First-principles data

Q: What does GGA-PBE give for a two-dimensional (2D) nanosheet of ordered NbSe₁.₅S₀.₅ (remark: doubtful)?
A: The vacuum work function is 5.67 eV.

Task: estimate the DFT-LDA result for V3S4Se2 [P-3m1] (on the lattice of Sn3S4Se2).
Answer: total DOS at the Fermi energy 1.456 states/eV per atom, spin polarization P close to the Fermi level 93.07 % and largest local magnetic moment (spin contribution) 1.331 μB

Q: What does PET-OMAD-S (machine-learned potential) give for Zr₂WAlN₄ [Cm]?
A: The formation energy per atom is -1.09 eV atom⁻¹.

Q: What does GGA-PBE give for SnAl₂ [Immm] (biaxially strained by +1.6% in the (010) plane, cell otherwise fixed)?
A: The average nearest-neighbor distance ⟨dNN⟩ is 2.942 Å, the shortest Al–X distance (X in the first shell) is 2.851 Å and the longest Al–X distance (X = first-shell neighbor) is 3.263 Å.

When CuO (C2/c) is measured, the volume is 10.13 Å³/atom (diffraction).
Task: estimate the CHGNet 0.3.0 (machine-learned potential) result for rock-salt copper monoxide.
Answer: volume 9.5 Å³/atom

Task: estimate the r²SCAN result for Sr₂MnFeO₆ [P4/mmm].
Answer: magnetic moment 0.70 μB/atom

Task: estimate the GGA-PBE result for HfWMo₂N₄ [P2/m] (pressure: 8 GPa).
Answer: longest N–X distance (X = first-shell neighbor) 2.226 Å and ΔV/V0 -2.327 %

Task: estimate the WC result for In₆SbBi₅ [Pmm2] (under biaxial strain of -1% in the (001) plane) (remark: doubtful).
Answer: electronic density of states near the Fermi level (within about 0.4 eV) 0.276 states/eV per atom

Task: estimate the r²SCAN result for ordered InP₀.₈₇₅As₀.₁₂₅ [R3] (-2.4% [0001] uniaxial strain).
Answer: mean strain normal to the load axis 0.643 %

Task: estimate the WC result for CoNiIn₂ [P4/mmm] (under biaxial strain of +1% in the (100) plane).
Answer: electronic density of states near the Fermi level (within about 0.2 eV) 0.567 states/eV per atom, mean carrier speed at the Fermi energy 4.582 10⁵ m/s, spin polarization P close to the Fermi level -0.36 % and largest local magnetic moment (spin contribution) 0.529 μB

Task: estimate the GFN1-xTB (tight binding) result for InGa₂Al₂P₅ [Imm2] (under biaxial strain of -3.6% in the (010) plane).
Answer: volume 21.6 Å³/atom

Q: What does GGA-PBEsol give for ordered Sc₀.₇₅Al₀.₂₅N [Cm] (remark: doubtful: it relaxed to a cell whose proportions differ from the given one's by over 8%)?
A: The volume is 12.4 Å³/atom.